half-Heusler RuHfSb by r2SCAN → bare conduction-electron plasma energy E_p 4.13 eV, lowest plasmon energy 1.11 eV, width of the transparency window above the plasmon 0.00 eV, solar energy absorption of an opaque layer 58 %, visible light transmission (VLT) through a 10 nm film 62 %, average interband dielectric loss factor ε″ over the 800–2500 nm band 2.7
ZnRhCoV [F-43m, #216] by r2SCAN → V 3d projected DOS at the Fermi level (states/eV per V atom) 0.84, Co 3d projected DOS at the Fermi level (states/eV per Co atom) 0.31, Rh 4d projected DOS at the Fermi level (states/eV per Rh atom) 0.31, Zn 3d projected DOS at the Fermi level (states/eV per Zn atom) 0.009
C6H12N6O10Zn [P-1] by r2SCAN+rVV10 shifted to the HSE06 gap → refractive index at 589 nm for light polarized at 19° to a 1.54, refractive index for 589 nm light polarised at an angle of 7° to the b-axis 1.79, RI at 589 nm (35° from the c axis) 1.89
Pb2PaMoO6 [C2/m] by r2SCAN+U → Weiss constant θ -45 K
GaY2Si3 [Imm2, #44] by r2SCAN → electric field gradient V_zz at Ga 0.66 ×10²¹ V/m², quadrupole asymmetry parameter for gallium 0.91, magnitude of e²qQ/h at the Ga site 2.73 MHz, position of the highest-frequency peak in the gallium NQR spectrum 1.54 MHz
MnPd4Cu2Te [R-3m] by r2SCAN → magnitude of e²qQ/h at the Cu site 5.85 MHz, position of the highest-frequency peak in the copper NQR spectrum 2.92 MHz
T1-Mo5Si3 by r2SCAN → elastic stiffness constant C11 459 GPa, elastic stiffness constant C12 182 GPa, elastic stiffness constant C13 152 GPa, elastic stiffness constant C33 423 GPa, elastic stiffness constant C44 114 GPa, elastic stiffness constant C66 147 GPa [measured: C11 446 GPa (single crystal), C12 174 GPa (single crystal), C13 140 GPa (single crystal), C33 390 GPa (single crystal), C44 110 GPa (single crystal), C66 140 GPa (single crystal)]
Pt5Pd5Sr2 [Pmmm, #47] by r2SCAN → spectral reflectance R(λ) at 450 nm 62 %, spectral reflectance R(λ) at 550 nm 63 %, spectral reflectance R(λ) at 633 nm 64 %, spectral reflectance R(λ) at 650 nm 65 %
Al2Zn6Cu [C2/m, #12] by r2SCAN → bandwidth of hyperbolic dispersion 0.00 eV, average interband dielectric loss factor ε″ over the 800–2500 nm band 62
KPbBiBr6 [P-31c] by r2SCAN+rVV10 → magnitude of e²qQ/h at the Br site 132 MHz, position of the highest-frequency peak in the bromine NQR spectrum 74.9 MHz
K7(P6O18)(NO3)·H2O [P1] by HSE06 → calculated band-gap energy 5.82 eV
Bi3Sr6O2 [I4/mmm, #139] by r2SCAN+rVV10 → intraband plasma frequency 1.92 eV, rms Fermi velocity ⟨v_F²⟩^(1/2) 2.90 ×10⁵ m/s, figure of merit ρ_0λ 42.3 ×10⁻¹⁶ Ω m², ħω_p,min 1.14 eV, ħω_p (max) 2.20 eV, ρλ product along the best axis 31.7 ×10⁻¹⁶ Ω m²
NbBiO4 [I4_1/a, #88] by r2SCAN → effective hole mass parallel to the ab plane 1.1 m0, hole mass parallel to the c-axis 7.8 m0
TlNa2BO3 [Pmmn, #59] by r2SCAN → n-type DOS effective mass 1.6 m0, N_C (300 K) 5.1e+19 per cm³, energy separation to the next conduction band 0.00 eV, effective hole mass 0.91 m0, valence-band density-of-states effective mass 1.9 m0, valence-band effective DOS at room temperature 6.8e+19 per cm³
HfPd2Zn [P4/mmm] by r2SCAN → calculated E_g (with SOC) 0.00 eV
Ag2Ca2Sr [I4/mmm, #139] by r2SCAN → real part ε_1 of the complex permittivity for 633 nm light -10, imaginary permittivity ε″ at 633 nm 6.3